Simulation summary

r²SCAN predicts that SrSbO2Cl (Cmcm) has a formation energy from the elements of -2.36 eV per atom. HSE06 predicts that a Ga substitutional on In (GaIn) (3-fold site) in In₅Ba₃ (P6₃/mmc, No. 194) (substitution level 1/20) has a density of states within about 0.4 eV of the Fermi energy of 0.421 states/eV per atom. r²SCAN+SOC gives Cu₆Ag (I4/mmm, No. 139) a density of states within about 0.4 eV of the Fermi energy of 0.282 states/eV per atom. r²SCAN+rVV10 gives SnPbSTe (Cm, No. 8) a formation energy from the elements of -0.48 eV per atom. vdW-DF gives a free-standing 2D crystal of InSrBF₆ (P1, No. 1) (2L) (remark: doubtful) an EA of 5.26 eV. HSE06 predicts that a neutral Rb-site vacancy (VRb) in rubidium hydrosulfide (RbHS) (R3m, No. 160) (36-atom supercell) (remark: doubtful: the run may have ended in a false, metastable or unconverged electronic or spin state) has a calculated maximum gap around the Fermi energy of 4.213 eV and a calculated energy gap between occupied and unoccupied states of 0.000 eV. HISS predicts that α-PbO2-type germanium dioxide has a calculated maximum gap around the Fermi energy of 5.636 eV and a calculated energy gap between occupied and unoccupied states of 5.636 eV. Experiment gives GeO2 (rutile, P42/mnm) a band gap of 4.68 eV (10 K, optical absorption). GW (G0W0 from r²SCAN) predicts that Li substituting for Si in SiO2 (P6322) (1 in 12) has a calculated maximum gap around the Fermi energy of 3.861 eV. In the lab, undoped SiO2 (α-quartz, P3121) shows a band gap of 8.9 eV.